First-principles data

BiSb5Tl6 (space group P-4m2), Ti-on-Tl substitution (site 2 of 3), 1 in 12
functional: PBE
lattice parameter along the a axis: 4.817 angstrom
unit cell dimension c: 20.29 angstrom
⟨dNN⟩ (dopant site, 4-fold coordination): 2.706 angstrom
change in average atomic volume: -1.536 %

As2Cs4PSb3 (space group Cm)
functional: r²SCAN
calculated energy band gap: 0.6 eV

GeMgN2 (space group P3m1), (11-20) slab, 9.6 Å film
functional: LDA
electron affinity: 4.3 eV

CSn (space group P63mc), neutral C vacancy (site 1 of 2), 32-atom cell
functional: PBE
calculated E_gap (HOMO-LUMO): 0.000 eV

InTe (space group R3m)
functional: PET-MAD-S 1.6+D3(BJ) (machine-learned potential)
V/N: 35 Å3/atom
lab value: InTe (Fm-3m): volume = 29.22 Å³/atom (diffraction)

ordered ZnS0.5Se0.5 (space group P63mc), (10-10) slab, 10.3 Å film
functional: HSE06@PBE
electron affinity: 3.7 eV

ordered Bi2S0.5Se2.5 (space group C2/m), free-standing 2D crystal, 2 layers
functional: HSE06@PBE
ionization potential (IP): 5.8 eV

C2ScV (space group R-3m), (11-20) slab, 7.7 Å film
functional: PBE
vacuum work function: 3.8 eV